First-principles data

| Crystal | Symmetry | Case | experiment | Theory | Remark | Result |
|---|---|---|---|---|---|---|
| trigonal ordered GaP₀.₆₂₅As₀.₃₇₅ | P3m1 | Al substitutional on Ga (Al_{Ga}) (site 2 of 8), 1 in every 24 substituted | - | GW (G₀W₀@r2SCAN) | - | theoretical widest gap near the Fermi level 1.733 eV; theoretical gap between filled and empty levels 1.733 eV |
| Ag6SiSO8 | I41/amd | Au substituting for Ag (4-fold site), 1 in 12 | - | M06-SX | - | theoretical widest gap near the Fermi level 1.069 eV; theoretical gap between filled and empty levels 1.041 eV |
| Ba3WO6 | P21/c | N substituting for O (site 1 of 3), 4.17% N | - | DFT-HSE06 | - | theoretical widest gap near the Fermi level 2.632 eV; theoretical gap between filled and empty levels 2.632 eV; net spin moment of the cell 1 μB; largest spin moment on one atom 0.678 μB |
| monoclinic SrHOI | C2/m | - | - | DFT-HSE06 | - | theoretical widest gap near the Fermi level 5.072 eV; theoretical gap between filled and empty levels 5.072 eV |
| triclinic NiTeO₄ | P1̄ | - | - | r2SCANh | - | theoretical widest gap near the Fermi level 1.985 eV; theoretical gap between filled and empty levels 1.985 eV; largest spin moment on one atom 1.718 μB |
| stannite copper cadmium tin sulfide | I4̄2m | - | band gap = 1.45 eV | DFT-HSE06 | doubtful | theoretical widest gap near the Fermi level 1.155 eV |
| Hf4ZrS6Se4 | P3m1 | Te substituting for Se (site 2 of 4), 1 in 12 | - | DD-r2SCANH+SOC | - | theoretical widest gap near the Fermi level 0.861 eV; theoretical gap between filled and empty levels 0.861 eV |
| SrBi2ZrO6 | R3 | Sn substituting for Bi (site 2 of 2), 1 in 8 | - | DFT (LDA) | - | theoretical widest gap near the Fermi level 2.006 eV; theoretical gap between filled and empty levels 0.260 eV |
| monoclinic CaV₂O₅ | P2₁/m | P substitutional on O (P_{O}) (next to 3 V), 1 in every 20 substituted | - | DFT-HSE06 | - | theoretical widest gap near the Fermi level 1.994 eV; theoretical gap between filled and empty levels 1.994 eV; net spin moment of the cell 1 μB; largest spin moment on one atom 0.777 μB |
| orthorhombic strontium pyroantimonate (Sr₂Sb₂O₇) | Imma | - | band gap = 4.3 eV (orthorhombic, powder, UV-vis diffuse reflectance) | DFT-r2SCAN | - | theoretical widest gap near the Fermi level 2.303 eV; theoretical gap between filled and empty levels 2.303 eV |
| tetragonal Ga₆P₅As | P4̄m2 | Se substitutional on P (Se_{P}) (site 3 of 3), 1 in every 20 substituted | - | DFT-PBEsol | - | theoretical widest gap near the Fermi level 1.027 eV; theoretical gap between filled and empty levels 0.000 eV |
| trigonal Hf₃Ti₂S₂Se₈ | P3m1 | neutral Ti monovacancy (V_{Ti}) (next to 6 Se), 45-site supercell | - | PBE0 | - | theoretical widest gap near the Fermi level 1.419 eV; theoretical gap between filled and empty levels 1.419 eV |